First-principles data

At the DD-r2SCANH with spin-orbit coupling level, KAgTeS3 (P21/c) shows a theoretical band gap of 3.11 eV. When KAgTeS3 (β) is measured, the band gap is 2.4 eV.
At the r2SCANh level, NaLaSn (P6₃/mmc, #194) shows a theoretical band gap of 0.00 eV.
According to DD-r2SCANH with spin-orbit coupling, RbCuPdS₅ (P2₁/m, #11) has a theoretical band gap of 2.07 eV.
According to HSE06, TiNb₇Si₈O₃₂ (I4̄2m, #121) has a theoretical band gap of 0.00 eV.
At the G0W0 with spin-orbit coupling level, BaMgO₂ (P3₁21, #152) shows a theoretical band gap of 5.46 eV.
At the r2SCAN+rVV10 level, Ce₂BiN (P4/nmm, #129) shows a theoretical band gap of 0.00 eV.
According to an optimally tuned hybrid with spin-orbit coupling, mullite-type Bi₂Ga₄O₉ has a theoretical band gap of 4.80 eV. As measured, it has a band gap of 2.75 eV (powder).
At the HSE06 level, RhCd8In15Ge8As32 (P1) shows a theoretical band gap of 0.31 eV.
At the r2SCAN level, Sr₄Ru₃O₁₀ (Cmce, #64) shows a theoretical band gap of 0.00 eV.
According to r2SCAN, Cu2Sb (P4/nmm) has a theoretical band gap of 0.00 eV. In experiments on it, the band gap is 0 eV (a metal, no gap).
According to HSE06, RaCa₂O₃ (P3̄m1, #164) has a theoretical band gap of 3.66 eV.
According to r2SCAN+rVV10, AsS₂ (P2₁, #4) has a theoretical band gap of 1.43 eV.
At the DD-r2SCANH with spin-orbit coupling level, Y3GaO6 (Cmc21) shows a theoretical band gap of 6.62 eV. Measurements on it find a band gap of 5.49 eV (powder, UV-visible absorption).
At the HSE06 level, Ag2InAlSe4 (I-4) shows a theoretical band gap of 1.60 eV.
At the HSE06 level, AgHf₈Zr₇O₃₂ (P1, #1) shows a theoretical band gap of 1.68 eV.
At the HSE06 level, Lu17Al6RuO36 (P1) shows a theoretical band gap of 2.66 eV.